Simulation summary

GGA-PBE gives Cu₂ScGaO₄ (P3̄m1) a volume of 12.3 Å³/atom.
SevenNet-0+D3(BJ) (machine-learned potential) gives ordered Na₀.₅Li₀.₅MnO₂ (P2) (-2% uniaxial strain along [001]) a volume of 10.2 Å³/atom.
As measured, unstrained TiCl4 (P21/c) has a volume of 29.62 Å³/atom (150 K, diffraction). PET-MAD-S 1.6+D3(BJ) (machine-learned potential) gives TiCl₄ (P2/c) (-1.6% biaxial strain in the (001) plane) a volume of 24.2 Å³/atom.
PET-MAD-S 1.6 (machine-learned potential) predicts that NbHf3O8 (C222) (+0.8% uniaxial strain along [100]) has a volume of 13.9 Å³/atom.
GGA-PBEsol predicts that H4MnO2Br2 (C2/m) (+1% uniaxial strain along [010]) (remark: not the ground state) has a volume of 14.3 Å³/atom.
PET-OMat-S (machine-learned potential) gives ordered W₀.₇₅Mo₀.₂₅O₃ (P4mm) (-0.8% biaxial strain in the (001) plane) a volume of 14.2 Å³/atom.
In the lab, unstrained SiO2 (C2221) shows a volume of 15.08 Å³/atom (diffraction). MACE-MPA-0 (machine-learned potential) predicts that orthorhombic tridymite (SiO₂) (C222₁) (-2% biaxial strain in the (001) plane) has a volume of 15.2 Å³/atom.
Measurements on InTaO4 (P2/c) at ambient pressure find a volume of 11.98 Å³/atom (diffraction). MACE-MPA-0 (machine-learned potential) predicts that InTaO₄ (P4̄m2) (at 2 GPa) has a volume of 11.4 Å³/atom.
rigid-ion Morse (force field) predicts that ordered Ge₀.₅Si₀.₅O₂ (Cc) (-1% biaxial strain in the (100) plane) has a volume of 14.8 Å³/atom.
In the lab, unstrained HfO2 (P21/c) shows a volume of 11.53 Å³/atom (diffraction). GGA-PBEsol gives HfO2 (P42/nmc) (+0.8% biaxial strain in the (001) plane) a volume of 10.9 Å³/atom.
PET-OMAD-S (machine-learned potential) predicts that Hf4ZrC5 (R-3m) (-1.5% biaxial strain in the (0001) plane) has a volume of 12.1 Å³/atom.
PET-OMAD-S+D3(BJ) (machine-learned potential) predicts that Sn2Pt2S7Se (P3m1) (-0.75% biaxial strain in the (0001) plane) (remark: doubtful: it relaxed to a cell whose proportions differ from the given one's by over 8%) has a volume of 18.5 Å³/atom.
GFN1-xTB (tight binding) gives ordered Hf₀.₂₅Zr₀.₂₅Ti₀.₅Se₂ (Pmm2) (-1% biaxial strain in the (001) plane) (remark: doubtful: it relaxed to a cell whose proportions differ from the given one's by over 8%) a volume of 24.0 Å³/atom.
GGA-PBE gives NaLaHf2O6 (Amm2) (at 4 GPa) a volume of 13.6 Å³/atom.
PET-MAD-S 1.6+D3(BJ) (machine-learned potential) predicts that MgSnO₂ (Pm) (at 5 GPa) has a volume of 14.3 Å³/atom.
GGA-PBE gives Zr3TiO8 (Amm2) (-0.5% uniaxial strain along [100]) a volume of 11.2 Å³/atom.
PET-MAD-S 1.6 (machine-learned potential) predicts that La₄Zr₃O₁₂ (R3̄) has a volume of 13.7 Å³/atom.
GFN1-xTB (tight binding) gives In3P2As (Pmm2) (-1% biaxial strain in the (001) plane) a volume of 26.8 Å³/atom.
CHGNet 0.3.0 (machine-learned potential) gives NaBiTi₂O₆ (C2/m) (+2% biaxial strain in the (100) plane) a volume of 16.2 Å³/atom.
DFT-LDA predicts that TlInN₂ (Cm) has a volume of 16.2 Å³/atom.
PET-OMat-S (machine-learned potential) predicts that Be₂YN₂Cl (P6̄m2) has a volume of 11.9 Å³/atom.
EAM (force field) gives TaW6 (I4/mmm) (+1.5% biaxial strain in the (001) plane) a volume of 16.4 Å³/atom.
Experiment gives unstrained ZnSiO3 (C2/c) a volume of 11.05 Å³/atom (diffraction). MACE-MPA-0 (machine-learned potential) predicts that ilmenite-type ZnSiO₃ (-1.5% uniaxial strain along [1-100]) has a volume of 9.3 Å³/atom.
PET-OMat-S (machine-learned potential) gives Pd₃Ni₅Ge₂Si₂ (P3m1) a volume of 13.1 Å³/atom.
EAM (force field) gives MgAl (R-3m) (+0.5% uniaxial strain along [1-100]) a volume of 19.3 Å³/atom.
SevenNet-0 (machine-learned potential) gives SrPbHf₂O₆ (Amm2) a volume of 14.2 Å³/atom.
In the lab, NbPt3 (P21/m) shows a volume of 15.35 Å³/atom (diffraction). r²SCAN gives NbPt₃ (Pm3̄m) a volume of 15.7 Å³/atom.
GGA-PBEsol gives GaAl₂P₃ (I4̄m2) (+2% biaxial strain in the (100) plane) a volume of 20.9 Å³/atom.
GGA-PBE gives HfSi₅C₆ (P3m1) a volume of 11.4 Å³/atom.
GGA-PBEsol predicts that MgGeFe₄O₈ (F4̄3m) (spins ferromagnetic) has a volume of 10.6 Å³/atom.
DFT-LDA predicts that PbSnCSe (P3m1) has a volume of 23.8 Å³/atom.
GFN1-xTB (tight binding) gives PbGe₅C₆ (P3m1) a volume of 13.1 Å³/atom.